Q: What does r2SCAN+rVV10 give for LaNbSe4 in P-1, triclinic?
A: The V/N is 23.7 Å3/atom.

Task: estimate the DFT-r2SCAN result for HfTi3 in R-3m.
Answer: theoretical density 7.08 g/cm^3, energy relative to competing phases 95 meV atom⁻¹, cohesive energy (E_coh) 5.02 eV atom⁻¹ and DOS at EF 1.11 per eV per atom

Experimentally, Cu2GeO4 (I41/amd) has an ordered moment of 0.89 μB (for Cu, roughly, at 2 K, by neutron diffraction, on a powder).
Task: estimate the HSE06+D3 result for Cu2GeO4 in I41/a, tetragonal.
Answer: largest site-resolved magnetic moment 0.74 μ_B, spontaneous magnetization 0.00 T and energy of the lowest non-ferromagnetic order relative to the ferromagnetic state -22 meV per magnetic atom

Q: What does DFT-r2SCAN give for a (110)-oriented CoFeGaNb surface in F-43m, cubic?
A: The surface formation energy is 2.19 J/m².

Q: What does DFT-r2SCAN give for ORuTi2 in Cmcm, orthorhombic?
A: The theoretical density is 7.11 g/cm^3, the cohesive energy (E_coh) is 6.38 eV atom⁻¹ and the DOS at EF is 0.219 per eV per atom.

Q: What does DFT-r2SCAN give for a (112)-oriented AlFe5Ga2 surface in I4/mmm, tetragonal?
A: The surface formation energy is 1.79 J/m².

Q: What does DFT-r2SCAN give for Al3CNb3 in Fd-3m, cubic?
A: The V/N is 14.7 Å3/atom.

Q: What does DFT-r2SCAN give for a (112)-oriented NiSiZr surface in Pnma, orthorhombic (NSP calculation)?
A: The surface formation energy is 2.21 J/m².

Task: estimate the DFT-r2SCAN result for Nb2C in P-3m1 (no spin).
Answer: V/N 14.1 Å3/atom

Q: What does DFT-HSE06 give for InRbTe2 in C2/c, monoclinic?
A: The computed smallest direct band-gap energy Eg,dir is 2.21 eV.

Q: What does DFT-r2SCAN give for Mg4N8Ti3V in P63/mmc, hexagonal?
A: The theoretical density is 4.35 g/cm^3, the energy relative to competing phases is 30 meV atom⁻¹, the cohesive energy (E_coh) is 5.44 eV atom⁻¹ and the DOS at EF is 0.02 per eV per atom.

Task: estimate the DFT-r2SCAN result for N4SiZr2 in Fddd, orthorhombic.
Answer: magnetic moment per atom 0.00 μ_B/atom

Experiment gives S2W (P63/mmc) a band gap of 1.4 eV (indirect, bulk).
Task: estimate the DFT-r2SCAN result for S2W in Pnma, orthorhombic.
Answer: computed band gap Eg 0.00 eV

Task: estimate the DFT-r2SCAN result for ordered KGe0.5Si0.5 in P23, cubic.
Answer: magnetic moment per atom 0.00 μ_B/atom

Task: estimate the DFT-r2SCAN result for a (010)-oriented N5P3 surface in Pna21, orthorhombic.
Answer: surface formation energy 1.21 J/m²

Task: estimate the r2SCAN+U result for Cr2NbO6 in P63/mcm, hexagonal.
Answer: theoretical density 5.37 g/cm^3 and energy relative to competing phases 334 meV atom⁻¹